First-principles data

DFT-r2SCAN gives rhombohedral Zr6InC [R-3, No. 148] a formation energy of -0.4 eV/atom. DFT-r2SCAN gives a (110) film of TiRuIrAl (about 11 Å thick, with Tl for the outermost Al) a work function of 4.3 eV. DFT-PBEsol gives rhombohedral BaSrIn2I6 [R3, No. 146] an elastic Debye temperature of 73.63 K. r2SCAN+D4 gives indium replacing zinc in tetragonal zinc silicate (Zn2SiO4) [I-42d, No. 122] (1 of 12 replaced) a theoretical widest gap near the Fermi level of 2.931 eV and a theoretical gap between filled and empty levels of 0.000 eV. In the lab, undoped Zn2SiO4 (willemite, R-3) shows a band gap of 5.4 eV. DFT-HSE06 predicts that the (10-10) surface plane of hexagonal Hf6AgSb2 [P-62m, No. 189] (thickness t = 13.3 Å) (remark: doubtful: it includes the strain energy of another functional's geometry) has a surface energy of 1.8 J/m2. DFT-HSE06 gives a (001)-cut slab of Fe2PdNi6 (approximately 7 Å thick, indexed in the ordered unit cell, with Co on the outermost Ni sites) (remark: doubtful: the cells may be in different spin or electronic states, so their differences needn't come from the stated change) a work function of 4.0 eV. DFT-PBEsol predicts that a neutral Y vacancy (14-fold site) in Y6NiSn2 [P-62m] (27-atom cell) has a density of states within about 0.4 eV of the Fermi level of 1.115 states/eV per atom. DFT-HSE06 gives copper replacing palladium in cubic Pd2P [Fm-3m, No. 225] (1 of 16 replaced) a density of states within about 0.4 eV of the Fermi level of 0.478 states/eV per atom. HISS gives orthorhombic TiIrGe [Pnma, No. 62] a density of states within about 0.4 eV of the Fermi level of 0.508 states/eV per atom. vdW-DF2 gives a neutral N interstitial in SrMg11Ni [P-1] (26-atom cell, from the pure elements) a formation energy of -1.6 eV. DFT-PBEsol gives a neutral strontium-site vacancy in tetragonal SrPdSb [I41md, No. 109] (30-atom supercell) a density of states within about 0.4 eV of the Fermi level of 0.517 states/eV per atom. DD-PBE0 predicts that a neutral Sb vacancy (3-fold site) in Sb4O5Br2 [P21/c] (44-atom cell) has a theoretical widest gap near the Fermi level of 1.375 eV, a theoretical gap between filled and empty levels of 1.163 eV, a net spin moment of the cell of 1 μB and a largest spin moment on one atom of 0.186 μB. Measurements on undoped Sb4O5Br2 (P21/c) find a band gap of 3.4 eV (powder, UV-vis absorption edge).